Simulation summary

## rhombohedral CdMn3Cl8 (R-3m)
HSE results
calculated energy gap: 4.55 eV

## SrAgSn2 (Cmcm)
r²SCAN results
plasma energy: 4.56 eV
√⟨v_F²⟩: 8.41 ×10⁵ m/s
figure of merit ρ0λ: 20.9 ×10⁻¹⁶ Ω m²
minimum plasma energy ħω_p: 2.08 eV
maximum plasma frequency: 5.48 eV
resistivity × MFP along the best axis: 14.8 ×10⁻¹⁶ Ω m²

## orthorhombic CrGeON (Pmc21)
r²SCAN results
site-averaged Cr spin moment (incl. induced contributions): 4.1 μ_B

## monoclinic Li3Ca2RuO6 (C2/m)
r²SCAN results
E(VB) − E(VB−1) in the spin channel of the valence-band maximum: 0.04 eV

## SmSF (P4/nmm)
r²SCAN results
avg. Bader charge (Sm): 2.12 e
avg. Bader charge (S): -1.28 e
avg. Bader charge (F): -0.84 e

## CsPaV2O7 (P4/mmm)
r²SCAN results
electron effective mass for density of states calculations: 9.1 m_e
conduction-band effective DOS at 300 K: 6.9e+20 cm⁻³
ΔE to next CB (same spin): 0.00 eV
effective mass (holes): 8.4 m_e
valence band DOS mass: 19 m_e
effective density of states for holes at T = 300 K: 2.2e+21 cm⁻³

## Tl3Cr2Cl9 (P63/mmc)
r2SCAN+U+rVV10 results
distance to the convex hull: 0.0 meV/atom
density ρ: 4.94 g/cm3
DFT+SOC formation energy: -1.312 eV/atom

## RbK2LiI4 (Cmcm)
r2SCAN+rVV10 results
average volume of rubidium atoms by Bader partitioning: 32.4 Å³
average volume of potassium atoms by Bader partitioning: 22.2 Å³
average volume of lithium atoms by Bader partitioning: 4.2 Å³
average volume of iodine atoms by Bader partitioning: 62.6 Å³

## monoclinic Na2GeO2(OH)2·5H2O (P21)
r2SCAN+SOC results
spin splitting of the valence band: 0.00 meV
conduction-band spin splitting: 0.00 meV

## monoclinic Mg2RhAu3 (Pm)
r²SCAN results
average volume of magnesium atoms by Bader partitioning: 5.6 Å³
average volume of rhodium atoms by Bader partitioning: 20.6 Å³
average volume of gold atoms by Bader partitioning: 22.8 Å³

## orthorhombic VWMo6 (Cmmm)
r²SCAN results
shear elastic modulus: 122 GPa
E-modulus: 319 GPa
Poisson's ratio: 0.30
density ρ: 10.9 g/cm3
bulk modulus (K): 270 GPa
universal elastic anisotropy (AU): 0.25

## monoclinic ZrTi5C6 (C2/m)
r²SCAN results
bare Drude plasma energy: 3.65 eV
lowest volume plasmon energy Ep: 11.27 eV
solar absorptivity of the opaque material: 49 %
daylight transmittance of a 10 nm film: 27 %
width of the energy range where the principal components of Re ε differ in sign: 0.00 eV
interband ε2 averaged over 800–2500 nm: 26

## rhombohedral NiIr2Ge3 (R-3c)
r²SCAN results
interband imaginary permittivity ε″ at 3 eV: 9.4
interband imaginary permittivity ε″ at 5 eV: 13

## monoclinic Tl2CaCeSe4 (P2/m)
r2SCAN+rVV10 results
E(VB) − E(VB−1): 0.63 eV

## maldonite (Au2Bi)
r²SCAN results
remark: metallic, and in good metals electrons carry most of the heat
electronic part of the thermal conductivity at 300 K derived from the electrical resistivity via the W–F law: 11 W/m-K
B/G: 4.83
longitudinal sound velocity: 3.02 km s⁻¹
speed of sound (transverse waves): 1.22 km s⁻¹
average sound velocity: 1.38 km s⁻¹
Debye temperature: 148 K
minimum phonon thermal conductivity: 0.39 W/m-K
experiment: Debye temperature 153 K (cubic Laves phase, single crystal, calorimetric, low-temperature heat capacity)

## CsCl-type LuAu
r²SCAN results
λ at the reflectance dip: 480 nm
reflectance at the dip minimum: 31 %